Calculated properties

Calculations on Cs3SbS3 (Cmc21) with r2SCAN+rVV10 yield an average volume per atom of 39 Å³ per atom. Calculations on cesium hexafluorotitanate (#164) with HSE06 hybrid DFT yield a net magnetization of 0.0 μB/atom. With r2SCANh, we obtain for Bi₂AgO₂Br₃ (#139) a computed smallest direct gap of 2.58 eV and a ρ of 7.27 g cm⁻³. With r2SCAN meta-GGA, we obtain for BiMnMg (#11) an average volume per atom of 23 Å³ per atom. With r2SCAN+rVV10, we obtain for VSe₄ (#15) a largest local moment of 1.21 Bohr magnetons and a net magnetization of 0.00 T. Calculations on MnGd₂Te₄ (#227) with r2SCAN meta-GGA yield a largest local moment of 7.07 Bohr magnetons, a net magnetization of 0.90 T and a ferromagnetic stabilization energy relative to the lowest competing magnetic order of 8 meV per magnetic atom. With HSE06 with spin-orbit coupling, we obtain for AuCs₃C₄ (#166) an offset of the lowest direct bandgap above the fundamental bandgap (HSE06 hybrid functional with spin–orbit interaction) of 0.02 eV and a HSE06 band gap reduction due to spin-orbit coupling of 0.07 eV. With r2SCAN meta-GGA, we obtain for MoLi₆KO₆ (#166) a ρ of 3.30 g cm⁻³, a ΔE vs. competing phases of 28 meV/atom and an atomisation energy per atom of 4.44 eV/atom. Calculations on Cu₂K₂GeS₄ (#21) with HSE06 hybrid DFT yield an average volume per atom of 22 Å³ per atom. With r2SCAN+U+rVV10, we obtain for TlTiCl3 (C2/m) a ΔEf of -1.6 eV/atom. With r2SCAN meta-GGA, we obtain for Sc₇Cl₁₂ (#146) a computed smallest direct gap of 0.63 eV. Experiment gives Zn4B6O13 (I-43m) a band gap of 5.71 eV (UV cutoff edge in transmission). With G0W0@r2SCAN, we obtain for Zn4B6O13 (I-43m) a minimum direct gap from r²SCAN-based G₀W₀ of 6.79 eV and an offset of the smallest direct gap above the band gap in G0W0 starting from r2SCAN of 0.19 eV. With DFT (PBE), we obtain for K₆AsI₃ (#163) a ρ of 2.19 g cm⁻³ and an atomisation energy per atom of 2.18 eV/atom. Calculations on NpSe3 (Pm-3n) with r2SCAN+rVV10 yield a ρ of 9.49 g cm⁻³, a ΔE vs. competing phases of 48 meV/atom, an atomisation energy per atom of 4.46 eV/atom and a density of states at the Fermi level of 0.22 per eV per atom. With r2SCAN+U, we obtain for MnPb₂F₆ (#64) a largest local moment of 4.21 Bohr magnetons, a net magnetization of 0.00 T and a ferromagnetic stabilization energy relative to the lowest competing magnetic order of -19 meV per magnetic atom. With r2SCAN+U, we obtain for FeTl₃Na₄O₈ (#12) a net magnetization of 0.0 μB/atom.